Computed values

[PBE0] monoclinic Ca1 Cu1 O7 P2 [#14]: formation energy from the elements = -2.4 eV per atom
[MS2] Mo2N [I41/amd]: orientation-averaged shear modulus G = 93.8 GPa, isotropic Young's modulus = 257 GPa, isotropic Poisson's ratio = 0.368, elastic stiffness constant C11 = 599 GPa, elastic stiffness constant C12 = 153 GPa, elastic stiffness constant C13 = 250 GPa; vs lab value: Mo2N (fcc, Fm-3m): Young's modulus 401 GPa (film, nanoindentation)
[SCAN] B20 MnSi: formation energy from the elements = -0.3 eV per atom; vs lab value: formation enthalpy -14.48 kcal/mol (298 K)
[MS2] orthorhombic cesium vanadium oxide (CsVO3) [#57]: calculated bandgap energy = 3.4 eV; vs lab value: optical gap 3.4 eV (approximate absorption edge)
[PBEsol] rhombohedral scandium chloride (ScCl3) [#148]: mean atomic volume = 28 Å3/atom; vs lab value: volume 26.11 Å³/atom (293 K, diffraction)
[BEEF-vdW] hexagonal tantalum aluminum carbide (Ta4AlC3) [#194] (remark: the same as without the splitting, since it is a metal in BEEF-vdW): highest Γ phonon frequency (with NAC) = 668 cm-1
[r2SCAN0] Fe2Ge3 [P-4c2]: spin magnetic moment μS on the iron atom = 2.98 Bohr magnetons
[PBEsol with ACBN0's U's] monoclinic strontium chromium oxide (SrCrO4) [#14], geometry optimized with r2SCAN: calculated bandgap energy = 3.2 eV; vs lab value: band gap 2.44 eV (powder, UV-visible diffuse reflectance)